[SCAN] WMn (Pm-3m, cubic) (remark: not the ground state): density of states within about 0.2 eV of the Fermi level = 1.012 states/eV per atom, mean Fermi velocity = 4.166 10⁵ m/s, spin polarisation near the Fermi level = 50.46 %, largest spin moment on one atom = 1.796 μB
[HSE06@PBE] rock-salt sodium bromide (Fm-3m, cubic), at p = 3 GPa: theoretical smallest direct gap = 5.689 eV [measured: NaBr (Fm-3m) at ambient pressure: band gap = 7.1 eV]
[DFT (LDA)] HfTi2C3 (P-3m1, trigonal) (remark: doubtful: it includes the strain energy of another functional's geometry): formation energy = -0.91 eV/atom
[WC] scheelite-type silver perrhenate, +3.6% isotropic strain within the (100) plane: electron effective mass = 1.03 m_e